DFT results

According to r²SCAN-L, hexagonal KYbSe2 (potassium ytterbium selenide) (space group P63/mmc) has a harmonic mean of the directional hole effective masses of 0.542 m_e.
According to r2SCAN, orthorhombic Rb4CuAgP2 (rubidium copper silver phosphide) (space group Amm2) (2 + 2 superlattice) has a harmonic mean of the directional hole effective masses of 2.302 m_e.
According to PBEsol, monoclinic Y2SeSF2 (space group P2/m) (1 + 1 superlattice) (remark: doubtful) has a harmonic mean of the directional hole effective masses of 0.950 m_e.
At the WC level, SiGeS4 (space group I-4) (1 + 1 superlattice) (remark: doubtful) shows a harmonic mean of the directional hole effective masses of 1.096 m_e.
According to HSE06, trigonal Ag2AlGaS4 (silver aluminum gallium sulfide) (space group P3m1) (3 + 3 superlattice) has a harmonic mean of the directional hole effective masses of 0.668 m_e.
According to PBEsol, 2H-CuAlO2 (space group P63/mmc) (remark: doubtful) has a harmonic mean of the directional hole effective masses of 4.877 m_e. Experiment gives CuAlO2 (delafossite 3R, R-3m) a hole mass of 0.6 m_e (single crystal, in the basal plane, 300 K, ARPES).
At the r2SCAN level, monoclinic AgCuGa2Se2Te2 (space group C2) shows a harmonic mean of the directional hole effective masses of 0.184 m_e.
At the SG4 level, monoclinic CaLaCuSe3 (calcium lanthanum copper selenide) (space group P21/m) (remark: doubtful) shows a harmonic mean of the directional hole effective masses of 0.981 m_e.
According to PBEsol, cubic CaGeO3 perovskite (remark: doubtful) has a harmonic mean of the directional hole effective masses of 0.908 m_e.
According to HSE06, monoclinic Cu2AlGaO4 (copper aluminum gallium oxide) (space group P2/m) (1 + 1 superlattice) (remark: doubtful) has a harmonic mean of the directional hole effective masses of 2.648 m_e.
According to HSE06, tetragonal MgSiAsP (space group P-4) (2 + 2 superlattice) has a harmonic mean of the directional hole effective masses of 0.311 m_e.
At the MGGAC level, trigonal YLuH2ClI3 (space group P3m1) (1 + 1 superlattice) shows a harmonic mean of the directional hole effective masses of 1.326 m_e.
At the r2SCAN level, cubic perovskite YAlO3 shows a harmonic mean of the directional hole effective masses of 0.756 m_e and a median of the optical transition energies of 9.125 eV.
According to r2SCAN, YLuNb2O8 (space group P-1) (2 + 2 superlattice) has a harmonic mean of the directional hole effective masses of 1.826 m_e.
At the r2SCAN level, rhombohedral K2TaNbO6 (potassium tantalum niobium oxide) (space group R3m) (2 + 2 superlattice) (remark: doubtful) shows a harmonic mean of the directional hole effective masses of 1.685 m_e.
At the PBEsol level, wolframite-type MgWO4 (space group P2/c) (remark: doubtful) shows a harmonic mean of the directional hole effective masses of 3.740 m_e.
At the PBEsol level, trigonal NaLiB2C2 (space group P-3m1) (1 + 1 superlattice) (remark: doubtful) shows a harmonic mean of the directional hole effective masses of 0.586 m_e.
According to r2SCAN, wurtzite GaN (space group P63mc) (remark: doubtful: two programs disagree under PBEsol) has a harmonic mean of the directional hole effective masses of 0.430 m_e. Experimentally, it has a hole mass of 0.8 m_e (wurtzite).
At the TM level, tetragonal ZrTiGe2O8 (space group I-4m2) (1 + 1 superlattice) (remark: doubtful) shows a harmonic mean of the directional hole effective masses of 2.230 m_e.
At the HSE06 level, β-RbCuC2 shows a harmonic mean of the directional hole effective masses of 1.021 m_e.
At the PBEsol level, orthorhombic Cd2MgSe2Te (space group Imm2) shows a harmonic mean of the directional hole effective masses of 0.245 m_e.
At the r2SCAN level, IrSnS (space group P21/c) shows a harmonic mean of the directional hole effective masses of 0.395 m_e.
At the r2SCAN level, tetragonal RbTlK2Cd2O4 (space group P4mm) (1 + 1 superlattice) shows a harmonic mean of the directional hole effective masses of 0.547 m_e.
At the rev-vdW-DF2 level, monoclinic Pb2Sn2TeSSe2 (space group Cm) (2 + 2 superlattice) shows a harmonic mean of the directional hole effective masses of 0.174 m_e.
According to r²SCAN+D3(BJ), rhombohedral Ag2AlGaO4 (silver aluminum gallium oxide) (space group R-3m) (1 + 1 superlattice) (remark: doubtful) has a harmonic mean of the directional hole effective masses of 0.773 m_e.
At the MS-PBEl level, tetragonal Ba2ZrTiO6 (barium zirconium titanium oxide) (space group P4mm) (2 + 2 superlattice) (remark: doubtful) shows a harmonic mean of the directional hole effective masses of 1.506 m_e.
According to SG4, monoclinic TiGeO4 (space group P21) (4 + 4 superlattice) (remark: doubtful) has a harmonic mean of the directional hole effective masses of 3.391 m_e.
At the LAK level, Pb2HfZrO6 (space group Amm2) (1 + 1 superlattice) shows a harmonic mean of the directional hole effective masses of 0.622 m_e.
At the PBEsol level, cubic Li-Nb-Fe-Pb compound LiNbFePb (space group F-43m) shows a harmonic mean of the directional hole effective masses of 0.930 m_e.
According to SOGGA, Cs2MnCdBr6 (space group P-3m1) (1 + 1 superlattice) (remark: doubtful) has a harmonic mean of the directional hole effective masses of 1.585 m_e.
According to PBEsol, monoclinic CsRbC2N2 (space group Pc) (2 + 2 superlattice) has a harmonic mean of the directional hole effective masses of 2.697 m_e, a G_Hill of 5.66 GPa, a Young's modulus (Voigt–Reuss–Hill average) of 15.23 GPa, a median of the optical transition energies of 10.07 eV, a Poisson's ratio (Voigt–Reuss–Hill average) of 0.347 and a longitudinal acoustic velocity (polycrystalline average) of 2.710 km/s.
At the r2SCAN level, trigonal ordered Mg0.5Zn0.5S (space group P3m1) (3 + 3 superlattice) shows a harmonic mean of the directional hole effective masses of 0.644 m_e, a G_Hill of 26.11 GPa, a Young's modulus (Voigt–Reuss–Hill average) of 69.42 GPa, a Poisson's ratio (Voigt–Reuss–Hill average) of 0.329, a longitudinal acoustic velocity (polycrystalline average) of 5.823 km/s and a transverse wave speed cT in a polycrystalline solid of 2.938 km/s.